DFT (PBEsol) run on Ta₂W₄Mo (R3̄m), +1.6% strain along [0001], no Poisson relaxation (remark: without LO-TO splitting) finished: highest phonon wavenumber at q = 0 (without LO–TO splitting) = 233 cm-1
DFT (PBEsol) run on Ag2SnSe2Te (Cmc21) finished: average volume per atom = 28.7 A^3/atom
r2SCAN meta-GGA run on Ta₂Nb₃VAsP₅ (Cm) finished: crystallographic density D_x = 8.100 g cm⁻³, mean distance to the closest neighbouring atom = 2.501 angstrom, length of lattice vector a = 11.86 angstrom, b-axis lattice constant = 3.326 angstrom, c-axis length = 9.972 angstrom, conventional unit cell angle β = 106.2 °
MACE-MPA-0 (machine-learned potential) run on BaMgPdCd (Cm) finished: frequency of the highest optical mode at Γ in the computed cell = 232.2 cm-1
HSE06 hybrid DFT run on rock-salt SnTe (Fm-3m), +2% uniaxial strain along [110] finished: average volume per atom = 33.1 A^3/atom; vs measured: unstrained SnTe (Fm-3m): volume = 31.11 Å³/atom (diffraction)
r2SCAN meta-GGA run on HfAgGa (P6̄m2) finished: average volume per atom = 17.8 A^3/atom
r2SCAN+D3(BJ) run on Hf₃Te₂ (I4/mmm), (001)-plane biaxial strain: +1.5% finished: average volume per atom = 25.2 A^3/atom
DFT (PBEsol) run on ZnO (P42/mnm), +2.4% uniaxial strain along [001] finished: average volume per atom = 12.3 A^3/atom; vs measured: unstrained ZnO (P63mc): volume = 11.90 Å³/atom (293 K, diffraction)
WC run on RhNiP (F4̄3m) finished: density of states N(E) averaged over approximately E_F ± 0.2 eV = 0.536 states/eV per atom, average band velocity magnitude at E_F = 4.443 10⁵ m/s, Voigt–Reuss–Hill shear modulus = 66.79 GPa, E_VRH = 182.7 GPa, second-order elastic constant C11 = 320.1 GPa, second-order elastic constant C12 = 184.7 GPa
DFT (PBEsol) run on HfTa3C2As2 (P3m1) (remark: without LO-TO splitting) finished: highest phonon wavenumber at q = 0 (without LO–TO splitting) = 636 cm-1
BLYP run on ScZnAsO (R3̄m), lattice parameters set to YZnAsO values finished: calculated energy band gap = 0.35 eV
LAK run on Al₃GaS₄Se₂ (Cm) (remark: doubtful: it includes the strain energy of another functional's geometry) finished: E_f = -1.09 eV per atom
r2SCAN meta-GGA run on Be2Si2PSb3 (C2) (remark: without LO-TO splitting) finished: highest phonon wavenumber at q = 0 (without LO–TO splitting) = 551 cm-1
OFR2 run on Li₃CoO₄ (Cmmm) (remark: not the ground state) finished: net magnetic moment μ = 0.25 μB per atom
HSE06 hybrid DFT run on LaYHgZn (F4̄3m) finished: average volume per atom = 26.8 A^3/atom
r2SCAN meta-GGA run on Al₂NP (R3m), under 10 GPa pressure finished: length of lattice vector a = 3.367 angstrom, c-axis length = 17.05 angstrom, crystallographic density D_x = 2.945 g cm⁻³, mean distance to the closest neighbouring atom = 1.985 angstrom, shortest N nearest-neighbour distance = 1.866 angstrom, maximum first-shell N–neighbour separation r_max = 2.007 angstrom
DFT (PBEsol) run on Ca2AgCuAs2 (P-6m2) (remark: without LO-TO splitting) finished: highest phonon wavenumber at q = 0 (without LO–TO splitting) = 234 cm-1
DFT (PBEsol) run on Pd (Cmcm) finished: average volume per atom = 14.6 A^3/atom; vs measured: Pd (Fm-3m): volume = 14.71 Å³/atom (diffraction)
HSE06 hybrid DFT run on Sn8PbGe (P4/m) (remark: doubtful: the cell and its end members may not have kept one structure) finished: enthalpy of mixing ΔH_mix from the I4/m end members Sn₄Pb and Sn₄Ge = 5.099 meV per atom
GFN1-xTB (tight binding) run on SC16 GaAs (Pa-3), +2.25% biaxial strain in the (111) plane, other dimensions held finished: strain energy E_s = 8.296 meV per atom, mean in-plane stress (negative in compression) = 2.540 GPa
r2SCAN meta-GGA run on K2Ba2BiSb (P-4m2), 1 + 1 superlattice finished: E_f = -0.93 eV per atom
DFT-LDA run on PdPtSb (F4̄3m) finished: E_f = -0.16 eV per atom
r2SCAN meta-GGA run on Ga₂BAlN₃Sb (Pm) finished: E_f = -0.36 eV per atom
GW (G0W0@r2SCAN) run on Li2PbGeSeS3 (Cm) (remark: doubtful: the result may have an error that comes from the set-up or the analysis) finished: calculated energy band gap = 2.95 eV
r2SCAN meta-GGA run on Na₄BaAs₂ (R3̄m) finished: average volume per atom = 26.9 A^3/atom
DFT (PBEsol) run on TiAu₂ (P4/nmm) (remark: without LO-TO splitting) finished: highest phonon wavenumber at q = 0 (without LO–TO splitting) = 279 cm-1
r2SCAN meta-GGA run on PtIn₄ (Pm3̄m), lattice parameters set to CoIn₄ values finished: mean distance to the closest neighbouring atom = 2.683 angstrom, mean Pt-site bond distance (CN = 6) = 2.478 angstrom
HSE06 hybrid DFT run on Co₂LiSn (Fm3̄m) (remark: doubtful: a missing or small moment may come from starting with too little spin, or none) finished: average volume per atom = 12.5 A^3/atom
HSE06 hybrid DFT run on BaCuZnAl (R3m) finished: lowest ω_opt(Γ) (< 0 if imaginary) = 59.11 cm-1
DFT (PBEsol) run on ScZn₂ (P6̄2m) finished: average volume per atom = 16.6 A^3/atom
HSE06 hybrid DFT run on InAl₄Sb₅ (I4̄m2) (remark: without LO-TO splitting) finished: highest phonon wavenumber at q = 0 (without LO–TO splitting) = 338 cm-1
LDA+SOC run on Al₃PSb₂ (P3m1), under 3 GPa pressure (remark: doubtful: the gap is so narrow that the bands may be crossed or inverted) finished: calculated smallest direct gap = 0.111 eV